DFT results

Task: estimate the optB88-vdW result for FeC2N2S2 in P-1 (-1.6% biaxial strain in the (001) plane).
Answer: maximum spin magnetic moment on a single atom 1.778 μB
Experimentally, unstrained FeC2N2S2 (C2/m) has an ordered moment of 4.95 μB (for Fe, 10 K, neutron powder diffraction).

Task: estimate the r²SCAN result for monoclinic NaVO2 in C2/m, No. 12.
Answer: maximum spin magnetic moment on a single atom 1.844 μB
Measurements on NaVO2 (C2/m) find an ordered moment of 0.98 μB (powder, for V).

Q: What does r²SCAN+rVV10 give for tetragonal BaSrRu2O6 in P4/mmm, No. 123 (remark: doubtful)?
A: The maximum spin magnetic moment on a single atom is 1.459 μB.

Q: What does GGA-PBE give for tetragonal perovskite KCrF3?
A: The maximum spin magnetic moment on a single atom is 3.763 μB.
In experiments on KCrF3 (C2/m), the ordered moment is 3.34 μB (for Cr, at 10 K, by neutron diffraction, on a polycrystal).

Task: estimate the r²SCAN result for monoclinic Li4Nb3Mn3Te2O16 in Cm, No. 8 (-2.4% uniaxial strain parallel to [010]) (remark: not the ground state).
Answer: maximum spin magnetic moment on a single atom 4.119 μB, strain energy 6.721 meV atom⁻¹ and uniaxial stress (+ tensile, − compressive) -3.141 GPa

Task: estimate the PBEsol+U result for orthorhombic Hf2ZrMoO8 in Amm2, No. 38.
Answer: maximum spin magnetic moment on a single atom 1.627 μB

Task: estimate the HSE result for rhombohedral NaFeO2 in R-3m, No. 166 (alternating spin-up and spin-down (10-11) planes).
Answer: maximum spin magnetic moment on a single atom 0.913 μB
Experiment gives NaFeO2 (β, Pna21) an ordered moment of 4.2 μB (for Fe, 290 K).

Q: What does r²SCAN give for cubic TiCoAl2 in Fm-3m, No. 225 (at 4.5 GPa) (remark: doubtful)?
A: The maximum spin magnetic moment on a single atom is 0.759 μB.

Q: What does GGA-PBE give for LiCoF4 in I41/amd?
A: The maximum spin magnetic moment on a single atom is 2.876 μB.
In the lab, LiCoF4 (P21/c) shows an ordered moment of 3.62 μB (for Co, at 2 K, by neutron diffraction, on a powder).

Task: estimate the revTPSS result for cubic MnZn4 in Im-3m, No. 229 (+2% uniaxial strain parallel to [001]) (remark: not the ground state).
Answer: maximum spin magnetic moment on a single atom 2.926 μB

Task: estimate the GGA-PBEsol result for Ni (alternating spin-up and spin-down (001) planes).
Answer: maximum spin magnetic moment on a single atom 0.000 μB and E − E(FM start) 50.36 meV per Ni atom
Measurements on Ni (Fm-3m) find an ordered moment of 0.6 μB (for Ni, reduced to saturation at 0 K).

Q: What does r²SCAN give for tetragonal Ba2SrNi2O6 in I4/mmm, No. 139?
A: The maximum spin magnetic moment on a single atom is 1.040 μB.